First-principles data

## Ru4Pt3 (Imm2, #44)
DFT-PBEsol results
length of lattice vector a: 2.697 Å
cell length b: 3.827 Å
cell parameter along the c axis: 19.02 Å
mass per unit volume: 16.74 g/cm^3
mean nearest-neighbour distance: 2.641 Å

## TiVGe (I4/mmm, #139)
DFT-r2SCAN results
length of lattice vector a: 3.594 Å
cell parameter along the c axis: 13.94 Å
mass per unit volume: 6.326 g/cm^3
mean nearest-neighbour distance: 2.583 Å
shortest Ge nearest-neighbour distance: 2.603 Å
first-shell Ge bond distance (max.): 2.634 Å

## L12 CrPt3 (Pm-3m)
DFT-r2SCAN results
length of lattice vector a: 3.896 Å
mass per unit volume: 17.89 g/cm^3
mean nearest-neighbour distance: 2.755 Å
experiment: a = 3.874 Å (quoted Cr-Cr distance along the cube edge)

## NbNi2 (I4/mmm)
DFT-r2SCAN results
length of lattice vector a: 3.160 Å
cell parameter along the c axis: 7.807 Å
mass per unit volume: 8.961 g/cm^3
mean nearest-neighbour distance: 2.584 Å